Task: estimate the DFT-PBEsol result for GaSc₃O (space group P6₃/mmc) (remark: doubtful).
Answer: resistivity from phonons at 300 K (in the basal plane) 175.7 μΩ cm, resistivity from phonons at 300 K (along c) 72.97 μΩ cm, electron-phonon coupling constant λ 0.586 and electrons' mean free path at 300 K 2.200 nm

Task: estimate the LAK result for 4H-copper.
Answer: volume 12.2 Å³/atom
Experiment gives Cu (Fm-3m) a volume of 11.81 Å³/atom (diffraction).

Q: What does DFT-r2SCAN give for CoRu₃Nb₂ (space group R3̄m)?
A: The calculated band gap is 0.00 eV.

Task: estimate the WC result for Pt₅Ba (space group P6/mmm).
Answer: density of states within about 0.4 eV of the Fermi level 0.705 states/eV per atom

Q: What does DFT-HSE06 give for NbCoPdSi2 (space group I-4m2) (remark: doubtful)?
A: The shear modulus (Hill average) is 60.41 GPa, the Young's modulus (Hill average) is 163.5 GPa, the elastic constant C11 is 225.8 GPa, the elastic constant C12 is 179.6 GPa, the elastic constant C13 is 142.9 GPa and the elastic constant C33 is 288.4 GPa.

Task: estimate the DFT-r2SCAN result for ordered Ga₀.₇₅Al₀.₂₅P₀.₅As₀.₅ (space group Fmm2) (+1.8% [010]/[001] shear strain).
Answer: energy relative to the unstrained cell 1.411 meV/atom and shear stress 1.167 GPa

Q: What does Stillinger-Weber (force field) give for Cd3Hg2SeTe4 (space group R3m) (remark: without LO-TO splitting)?
A: The highest zone-center phonon frequency is 233 cm-1.

Q: What does DFT-PBEsol give for Ca2Rh3Ni (space group R-3m)?
A: The calculated band gap is 0.00 eV.